tetragonal rutile SnO2 by HSE06@PBE → calculated energy gap 2.72 eV; vs observed: band gap = 3.6 eV (tetragonal)
CoAg2Al3 (P3m1) by PBEsol → density of states within about 0.4 eV of the Fermi energy 0.587 states/eV per atom, spin polarization P close to the Fermi level -24.08 %, largest on-site spin moment 0.983 Bohr magnetons
Hf4NbC3N2 (0 1 0) surface (Imm2, No. 44), 9.0 Å thin film by r²SCAN → average nearest-neighbor distance 2.182 Å, separation of the film's two opposite outermost atomic planes 6.883 Å, minimum nearest-neighbour distance 2.039 Å
Nb3CN2 (I4/mmm, No. 139) by PET-OMat-S (machine-learned potential) → bulk modulus 274 GPa
NiAl, (110) film, thickness ~14 Å, Fe replacing the outermost Al atoms by PBEsol → net magnetic moment μ 0.52 Bohr magnetons per atom
HfZrO4 (0 0 1) surface (P2_1, No. 4), 15.8 Å thin film by PBE → calculated energy gap 2.90 eV
Si3CGe2 (1 0 0) surface (I-4m2, No. 119), 7.3 Å thick hydrogen-passivated film by PBEsol → surface energy γ relative to the bulk crystal and gas-phase H2 -0.205 J m-2
CaPd2As2, (100) film, thickness ≈ 9 Å, indices referred to the ordered cell, Si substituted for the outermost As by LDA (remark: doubtful) → density of states within about 0.2 eV of the Fermi energy 0.581 states/eV per atom
Ca3Ag3As2P (P-6, No. 174) by PBEsol → average volume per atom 20.1 Å³/atom
SnWO4 (I4_1md, No. 109) by SevenNet-l3i5 (machine-learned potential) → average volume per atom 12.5 Å³/atom; vs observed: SnWO4 (Pnna): volume = 13.65 Å³/atom (diffraction)
Cd3Hg3S2Se4 (P3m1, No. 156), P_Se center (site 2 of 4), substitution level 1/12 by r²SCAN → substitution energy E_sub 1.53 eV
A15 Nb3Ge, V_Ge^{0} center, 32-site supercell, μ_Ge at the Ge-rich limit by vdW-DF-cx (remark: doubtful: it includes the strain energy of another functional's geometry) → E_f 4.80 eV
Fe (Fm-3m, No. 225) by PBEsol (remark: doubtful) → average volume per atom 9.9 Å³/atom; vs observed: volume = 11.58 Å³/atom (diffraction)
HfZr2N3 (I4/mmm, No. 139) by SevenNet-l3i5 (machine-learned potential) → Hill-averaged shear modulus GH 122.7 GPa, isotropic Young's modulus in the Voigt–Reuss–Hill (VRH) scheme 315.8 GPa, elastic constant C11 408.8 GPa, elastic constant C12 216.6 GPa, elastic constant C13 132.8 GPa, elastic constant C33 445.4 GPa
GeSi7 (R3, No. 146), Bi_Ge center, substitution level 1/4 by GFN1-xTB (tight binding) → density of states within about 0.4 eV of the Fermi energy 0.232 states/eV per atom
Mg2Zn2SiGeS8 (C2/m, No. 12) by LDA (remark: doubtful: it includes the strain energy of another functional's geometry) → energy of mixing ΔE_mix (reference states: MgZnGeS4 and MgZnSiS4, both in space group Imma) -0.159 meV/atom
GaAlSb2 (P-4m2, No. 115) by HSE06@PBE → calculated energy gap 1.00 eV
Au2In3Sn (R3m), Bi substituting for Sn, 1 in 4 by PBE (remark: doubtful: it includes the strain energy of another functional's geometry) → substitution energy E_sub 0.34 eV
akimotoite (MgSiO3) (R-3), (0001) surface, 9.2 Å film by PBE+D3 → calculated direct gap Eg,dir 4.148 eV; vs observed: bulk MgSiO3 (enstatite, Pbca): band gap = 8.8 eV (300 K, normal-incidence specular reflectance)
hcp Li (P6_3/mmc, No. 194), W_Li center, substitution level 1/48 by LDA → density of states within about 0.4 eV of the Fermi energy 0.504 states/eV per atom
Si5P6O25 (R-3), neutral Si vacancy (site 3 of 3), 36-atom cell by PBE → mean radial displacement of the defect's first coordination shell (positive outward) -0.075 Å, largest atomic shift in the host crystal 0.243 Å
hexagonal Y2O3 (0001) surface (P-3m1, No. 164), 5.9 Å thin film by PBEsol → surface energy 0.87 J m-2; vs observed: Y2O3 (cubic, Ia-3): mean surface energy = 1.66 J/m² (surface enthalpy)
α-Ti (P63/mmc), (0001) surface, 16.2 Å film by MACE-MPA-0 (machine-learned potential) → surface energy 1.87 J m-2; vs observed: Ti (P63/mmc): mean surface energy = 1.7 J/m²
D023 ZrAl3 (I4/mmm), (100) surface, 4.0 Å film by PBEsol → surface energy 1.87 J m-2